Computed values

1. orthorhombic CaZn$_2$O$_3$ (calcium zinc oxide) in Immm, at 20 GPa: HSE06+BSE real part of the complex refractive index at 589 nm with excitonic effects 2.054
2. Ti3VRu2Si4 in Amm2, +1.5% uniaxial strain along [010]: DFT-PBEsol electronic DOS in a window of about ±0.2 eV centered on the Fermi energy 0.799 states/eV per atom, largest local spin magnetic moment μ$_{spin}$ 0.000 μ_B, energy difference ΔE with respect to the unstrained lattice 2.749 meV atom⁻¹, uniaxial normal stress (compression negative) 4.146 GPa
3. monoclinic Li$_3$POSe$_3$ in Cm: DFT (r2SCAN) calculated density 3.263 g/cm3, mean nearest-neighbor separation 1.968 Å, cell parameter a 8.222 Å, lattice parameter b 8.208 Å, c-axis length 6.066 Å, angle between the a and c axes of the conventional cell 130.8 degrees
4. trigonal RbNiO$_6$I in P312, at 4.5 GPa: hybrid DFT (HSE06) onset of the high-absorption region (α ≥ 10/μm) 3.416 eV, power reflection coefficient at 589 nm 12.95 %, index of refraction n for 589 nm light 2.124, imaginary part of the refractive index at 589 nm 0.000, index of refraction n for 193 nm light 1.764, imaginary part of the refractive index at 193 nm 1.078
5. monoclinic LiCuBi$_2$Se$_4$ (lithium copper bismuth selenide) in P2/m: r2SCAN0 theoretical band gap 1.5 eV
6. trigonal SrBa$_2$Te$_3$ (strontium barium telluride) in P$\bar{3}$m1: hybrid DFT (HSE06) theoretical band gap 2.3 eV
7. B7N4P3 in I-4m2: DFT (r2SCAN) (remark: doubtful) m$_e$* 0.77 m_e
8. orthorhombic V$_5$Ir intermetallic in Cmmm, at 6 GPa: DFT (r2SCAN) longest Ir–X distance (X = first-shell neighbor) 2.589 Å, dilatation ΔV/V -2.411 %
9. orthorhombic Ag$_2$NiGeSe$_4$ in Pmn2$_1$: SevenNet-0 (machine-learned potential) bulk modulus B 47 GPa
10. Cd5MgS3Te3 in Cm: DFT (r2SCAN) m$_e$* 0.14 m_e
11. PtAs in P63/mmc: DFT (r2SCAN) volume per atom 18 Å3/atom
12. Ta3Rh5 in Cmmm: revTPSS electronic DOS in a window of about ±0.2 eV centered on the Fermi energy 0.802 states/eV per atom
13. tetragonal Nb$_3$MnFe$_2$ intermetallic in P4/mmm: DFT (r2SCAN) magnetic moment per atom 0.4 μB/atom
14. Zn6TeS5 in P31m: hybrid DFT (HSE06) (remark: doubtful: it includes the strain energy of another functional's geometry) ΔE$_f$ -0.9 eV/atom
15. WHf3O8 in Immm: DFT (r2SCAN) (remark: doubtful) ΔE$_f$ -3.3 eV/atom
16. C2N2O6S2 in C2/c, at 3 GPa: HISS theoretical minimum direct band gap 6.048 eV
17. hexagonal Mo$_2$GaC (molybdenum gallium carbide) in P$\bar{6}$m2: AM05 ⟨v$_F$⟩ 3.627 10⁵ m/s
18. hexagonal xenon in P6$_3$/mmc: r2SCAN+D3(BJ) theoretical minimum direct band gap 6.941 eV [experimental value: Xe (solid, Fm-3m): band gap = 9.28 eV (exciton absorption spectrum)]
19. trigonal SnGe$_2$SSe$_2$ in P3m1: DFT-PBEsol cell parameter a 3.955 Å, c-axis length 19.83 Å, calculated density 5.612 g/cm3, mean nearest-neighbor separation 2.717 Å
20. SmHO2 in P21/m: MACE-MPA-0 (machine-learned potential) volume per atom 12 Å3/atom
21. tetragonal MgSc$_2$Fe intermetallic in P4/mmm, +2% biaxial strain in the (001) plane, other dimensions held: DFT (LDA) (remark: doubtful) ⟨v$_F$⟩ 3.276 10⁵ m/s
22. Ba2TaTiO6 in P4/mmm: MACE-MPA-0 (machine-learned potential) bulk modulus B 145 GPa
23. Tl6WO12 in R-3: hybrid DFT (HSE06) onset of the high-absorption region (α ≥ 10/μm) 2.965 eV, power reflection coefficient at 589 nm 21.54 %, index of refraction n for 589 nm light 2.726, imaginary part of the refractive index at 589 nm 0.116, index of refraction n for 193 nm light 1.700, imaginary part of the refractive index at 193 nm 1.344
24. orthorhombic Cd$_3$CaO$_4$ (cadmium calcium oxide) in Cmmm, +0.5% biaxial strain in the (001) plane: TASK theoretical minimum direct band gap 1.470 eV
25. Ti3Ir in P4/mmm: DFT-PBEsol volume per atom 15 Å3/atom [experimental value: Ti3Ir (Pm-3n): volume = 15.64 Å³/atom (diffraction)]
26. rhombohedral CrNiF$_6$ (chromium nickel fluoride) in R$\bar{3}$, -1% biaxial strain in the (0001) plane: DFT-PBEsol theoretical band gap 0.0 eV
27. orthorhombic Pd$_2$Pt$_2$Ni$_3$ intermetallic in Cmmm: PBEsol+DMFT largest lasting magnetic moment of any d shell in the paramagnetic regime 0.452 μ_B, largest instantaneous d-shell magnetic moment 1.066 μ_B, effective mass enhancement 1.847
28. triclinic C$_2$Cl$_{16}$Si$_6$ in P$\bar{1}$, at 1.5 GPa: r2SCAN+D3(BJ) cell parameter a 8.222 Å, lattice parameter b 8.626 Å, c-axis length 8.775 Å, calculated density 2.361 g/cm3, mean nearest-neighbor separation 1.981 Å, shortest Cl nearest-neighbour distance 2.014 Å
29. hexagonal uranium disilicide, +3% biaxial strain in the (10-10) plane, other dimensions held: PET-OMat-S (machine-learned potential) energy difference ΔE with respect to the unstrained lattice 24.71 meV atom⁻¹, avg. in-plane stress (+ = tension) 6.889 GPa
30. monoclinic Sr$_2$GaSiP in P2$_1$/m: PET-OMat-S (machine-learned potential) wavenumber of the lowest-lying optical phonon at the Brillouin zone centre (negative if imaginary) 56.48 cm^-1
31. trigonal W$_2$AgTe$_4$ (tungsten silver telluride) in P3m1, on the lattice of Nb2AgTe4: r2SCAN+rVV10 electronic DOS in a window of about ±0.2 eV centered on the Fermi energy 0.539 states/eV per atom
32. wolframite-type gallium tantalate, -2% biaxial strain in the (010) plane: hybrid DFT (HSE06) cell parameter a 4.504 Å, lattice parameter b 5.683 Å, c-axis length 4.864 Å, calculated density 8.394 g/cm3, mean nearest-neighbor separation 1.914 Å, shortest O nearest-neighbour distance 1.888 Å [experimental value: GaTaO4 (P2/c): a = 4.594, b = 5.572, c = 4.968 Å (powder XRD, on the paper's own axes)]